According to HSE06 hybrid DFT, NiLaAs in P6₃/mmc, #194 (remark: doubtful: it includes the strain energy of another functional's geometry) has a formation energy of -1.3 eV/atom.
According to r2SCAN meta-GGA, Mn4Co8Sn3Si in R-3m has a formation energy of -0.2 eV/atom.
According to DFT (PBEsol), BiIn₃Pd₂ in Fmm2, #42 has a formation energy of -0.4 eV/atom.
According to DFT (PBEsol), PbBa₂S₃ in P-3m1, #164 (P-3m1-ordered, unlike-pair fraction 17%) has a formation energy of -1.6 eV/atom.
At the DFT-LDA level, VNaAgF₆ in F-43m, #216 shows a formation energy of -2.5 eV/atom.
At the SOGGA level, SnCuTlTe₃ in P2₁/m, #11 shows a formation energy of -0.1 eV/atom.
According to SevenNet-0 (machine-learned potential), Pd₇NiZr₄Mg₄ in Cm, #8 has a formation energy of -0.6 eV/atom.
At the DFT-LDA level, Zn₄N in Pm-3m, #221 (remark: doubtful: it includes the strain energy of another functional's geometry) shows a formation energy of 0.3 eV/atom.
At the vdW-DF-cx level, IrNa₄S₄ in C2/m, #12 (remark: not the ground state; doubtful: it includes the strain energy of another functional's geometry) shows a formation energy of -0.8 eV/atom.
At the MACE-MPA-0 (machine-learned potential) level, NiCo₅Se₈ in F-43m, #216 shows a formation energy of -0.3 eV/atom.
At the DFT (PBEsol) level, B11 AgTi in P4/nmm, #129 shows a formation energy of -0.1 eV/atom. Experimentally, it has a formation enthalpy of -0.01658 eV/atom (powder, direct synthesis calorimetry).
At the r2SCAN meta-GGA level, Ni₃Pt₄Mn in I4/mmm, #139 (remark: doubtful) shows a formation energy of -0.3 eV/atom.
According to AM05, LaTaP2 in R-3m has a formation energy of -1.1 eV/atom.
According to PET-OMat-S (machine-learned potential), Zn₂Lu₃Y₃N₂ in R-3m, #166 has a formation energy of -0.9 eV/atom.
According to r2SCAN meta-GGA, BiMoF₆ in R-3, #148 has a formation energy of -2.6 eV/atom.
At the DFT (PBEsol) level, Al₇Mo₆ in R-3m, #166 shows a formation energy of -0.1 eV/atom.
According to N12, ordered GeS₁.₅Se₀.₅ in Pm, #6 (remark: doubtful: it includes the strain energy of another functional's geometry) has a formation energy of -0.2 eV/atom.
According to MACE-MPA-0 (machine-learned potential), NbPb₂ScO₆ in Amm2, #38 has a formation energy of -2.4 eV/atom.
At the DFT (PBEsol) level, NiFeScGe₂ in I-4m2, #119 shows a formation energy of -0.5 eV/atom.
At the vdW-DF level, BiNbTi₂Zr₄ in Amm2, #38 (remark: doubtful: it includes the strain energy of another functional's geometry) shows a formation energy of 0.0 eV/atom.
According to r2SCAN meta-GGA, CuMn₄C₂As in P-6m2, #187 has a formation energy of 0.0 eV/atom.
At the MACE-MPA-0 (machine-learned potential) level, Nb2Fe2In in P4/mbm shows a formation energy of 0.0 eV/atom.
At the DFT-LDA level, BiY2FeO6 in R3 (remark: not the ground state; doubtful: it includes the strain energy of another functional's geometry) shows a formation energy of -2.6 eV/atom.
At the PET-OMAD-S (machine-learned potential) level, Sc4ZrLi5 in P4/mmm shows a formation energy of 0.3 eV/atom.